Simulation summary

Formula  Space group  Case  measured  Theory  Remark  Result
tetragonal O<sub>3</sub>PbTi  P4mm  at 4 gigapascals  -  DFT (PBEsol)  doubtful  conduction-band effective mass 0.71 m_0
Al<sub>4</sub>PSb<sub>3</sub>  Pmm2  +2% biaxial strain parallel to (001)  -  DFT (PBEsol)  -  length of lattice vector a 4.319 Å; cell length b 8.661 Å; c 5.841 Å; mass per unit volume 3.832 g/cm^3; mean nearest-neighbour distance 2.543 Å; shortest Sb nearest-neighbour distance 2.657 Å
NbO<sub>8</sub>Ti<sub>3</sub>  P2/m  +1.5% biaxial strain parallel to (100)  -  DFT (PBE)  doubtful  electronic DOS in a window of about ±0.4 eV centered on the Fermi energy 0.371 states/eV per atom
Ge<sub>2</sub>O<sub>6</sub>SnTi  R3m  -  -  DFT (PBE)  -  mass per unit volume 5.078 g/cm^3; mean nearest-neighbour distance 1.960 Å; length of lattice vector a 5.652 Å; c 14.46 Å; mean distance between the germanium site and the 3 closest atoms 2.024 Å
O<sub>2</sub>Ti  P3<sub>2</sub>21  -  O2Ti (anatase, I41/amd): band gap 3.26 eV (powder, 300 K, UV-VIS-NIR reflection spectroscopy)  HSEsol  -  calculated bandgap 4.9 eV
FePd  Pm-3m  -  -  PET-OMat-S (machine-learned potential)  not the ground state  C<sub>11</sub> 80.64 GPa; C<sub>12</sub> 191.7 GPa; C<sub>44</sub> 77.28 GPa
PbSe  Cmcm  -  PbSe (Fm-3m): volume 28.45 Å³/atom (120 K, diffraction)  DFT-LDA  -  atomic volume 27 Å3/atom
Al<sub>5</sub>Ga<sub>3</sub>N<sub>8</sub>  P-4  ε<sub>biax</sub> = -3.6% in the (100) plane, all other strains zero  -  HSE06@PBE  -  calculated E<sub>g</sub> (direct) 4.569 eV